Calculated properties

FeTi₂ (I4/mcm)
functional: LDA
ΔH_f: -0.25 eV/atom

L12 InPt₃ (Pm3̄m)
functional: r2SCAN
atomic volume: 16.2 Å^3/atom
experimental value: volume = 15.86 Å³/atom (diffraction)

zinc blende ZnS, -1% biaxial strain in the (001) plane
functional: PET-OMAD-S (machine-learned potential)
energy relative to the unstrained structure: 1.107 meV per atom
⟨σ_∥⟩ (tension positive): -0.926 GPa

WC-type tantalum(III) nitride
functional: rev-vdW-DF2
atomic volume: 10.8 Å^3/atom
experimental value: volume = 10.78 Å³/atom (diffraction)